1. Pt5Pd (space group P4/mmm): PBEsol average volume per atom 14.9 Å3/atom
2. Pb2RuTaO6 (space group P4/mmm): r²SCAN average volume per atom 13.0 Å3/atom
3. C8H6N2S6 (space group P21/c), at 1.5 GPa: r2SCAN+D3(BJ) average volume per atom 12.2 Å3/atom; vs expt.: C8H6N2S6 (P21/c) at ambient pressure: volume 13.60 Å³/atom (150 K, diffraction)
4. Hf2SiGe (space group Pmmm): r²SCAN average volume per atom 18.1 Å3/atom
5. Zr2Si (space group I4/mmm): OFR2 average volume per atom 19.2 Å3/atom; vs expt.: Zr2Si (I4/mcm): volume 19.29 Å³/atom (diffraction)
6. C4H8N2S2 (space group C2/c), at 6 GPa: rVV10 average volume per atom 7.8 Å3/atom; vs expt.: C4H8N2S2 (C2/c) at ambient pressure: volume 9.57 Å³/atom (273 K, diffraction)
7. Ta5CoRu5Pt (space group Imm2): PBEsol average volume per atom 15.0 Å3/atom
8. TaNb2WTe8 (space group Imm2): r2SCAN+rVV10 average volume per atom 26.7 Å3/atom
9. D022 VPt3 (space group I4/mmm): LDA average volume per atom 14.1 Å3/atom; vs expt.: volume 14.36 Å³/atom (diffraction)
10. Cu2ZnSnS4 (space group Pm): PBEsol average volume per atom 19.5 Å3/atom; vs expt.: Cu2ZnSnS4 (I-4): volume 20.02 Å³/atom (293 K, diffraction)
11. Rb4Te3Se (space group Pm), -1.5% biaxial strain in the (001) plane: HSE06 average volume per atom 39.0 Å3/atom
12. NaSrGeNbO6 (space group F-43m): MACE-MPA-0 (machine-learned potential) average volume per atom 12.0 Å3/atom